compound; symmetry; theory; volume [Å³ per atom]; lab value
Al2 As1 P1; P-4m2; PET-OMat-S (machine-learned potential); 22.2; -
YCI; C2/m; rev-vdW-DF2; 24.4; volume 24.03 Å³/atom (diffraction)
orthorhombic NiGe; Pnma; PET-OMat-S (machine-learned potential); 13.6; volume 13.40 Å³/atom (diffraction)
YVO4 (yttrium vanadate); I4_1/amd; DFT (PBEsol); 13.1; volume 13.28 Å³/atom (diffraction)
K1 Li1 Nb2 O6; C2; SevenNet-l3i5 (machine-learned potential); 14.6; -
F12 In1 Sc1 Y2; I-42m; DFT (r2SCAN); 18.9; -
Ca1 Ni2 Si2; I4/mmm; PET-OMat-S (machine-learned potential); 15.3; -
CSi3; C2/m; DFT (PBE); 15.7; -